chalcopyrite As$_{2}$SnZn in I$\bar{4}$2d, (001) biaxial strain, ε = -0.5%
functional: GW (G₀W₀@HSE06)
calculated direct band gap: 0.785 eV
experiment: unstrained As2SnZn (I-42d): band gap = 0.7 eV (polycrystal, thermal gap from Arrhenius slope of high-temperature conductivity)

K4TlF5 in I4, on the lattice of Rb4TlF5
functional: HSE06+BSE
electron–hole binding energy of the lowest direct excitonic state: 1.857 eV
lowest bright exciton energy: 3.972 eV
589 nm refractive index with excitonic contributions included: 1.688

CeOsSi$_{3}$ in I4mm
functional: DFT (r2SCAN)
DOS near E$_{F}$ (about ±0.2 eV): 0.674 states/eV per atom

AlAs$_{2}$Ga$_{4}$Sb$_{3}$ in Imm2
functional: DFT (LDA)
atomic volume: 26 Å³/atom

NbNi in P4/nmm
functional: PET-OMat-S (machine-learned potential)
compression modulus: 181 GPa

Ti3Au in P4/mmm
functional: rMS-RPBEl
DOS near E$_{F}$ (about ±0.2 eV): 1.000 states/eV per atom
mean carrier speed at the Fermi energy: 2.034 10⁵ m/s

K2TaRuO6 in Fm-3m
functional: TPSS
spin polarization near the Fermi level: 39.17 %
maximum local spin moment: 1.307 Bohr magnetons

GeSbTe$_{3}$ in P2$_{1}$/m, under 2 GPa
functional: r2SCAN+rVV10
d$_{max}$ from Te to its first coordination shell: 3.073 Å
volumetric strain: -4.919 %

AlAsHNa in P6$_{3}$mc, under 12 GPa
functional: DFT (r2SCAN)
lattice constant a: 3.825 Å
unit cell dimension c: 9.461 Å
calculated density: 3.488 g/cc
mean nearest-neighbour (NN) spacing: 1.963 Å
shortest center-to-vertex distance in the Al coordination polyhedron: 1.610 Å
d$_{max}$ from Al to its first coordination shell: 1.610 Å

S$_{3}$Se$_{3}$Sn$_{2}$Zr in P3m1
functional: r2SCAN+D3(BJ)-ATM
directionally averaged hole effective mass (harmonic mean): 0.570 m0

CsF$_{6}$GaSn in P1, -1.2% uniaxial deformation along [001]
functional: DFT (r2SCAN)
remark: doubtful
atomic volume: 18 Å³/atom

ZnCdSn2P3As in P1, +2% biaxial strain in the (001) plane
functional: HLE16
calculated direct band gap: 0.681 eV

Sr4Ir4CdInSi2 in I4mm
functional: OFR2
calculated energy band gap: 0.0 eV

BiF$_{6}$Ga in R$\bar{3}$, (11$\bar{2}$0) biaxial strain, ε = +0.5%
functional: DFT (LDA)
atomic volume: 13 Å³/atom

CoCuGe$_{4}$Mn$_{2}$Y$_{2}$ in C222
functional: HISS
DOS near E$_{F}$ (about ±0.2 eV): 0.213 states/eV per atom
maximum local spin moment: 4.248 Bohr magnetons

ErInCu4 in F-43m
functional: LDA+U
calculated energy band gap: 0.0 eV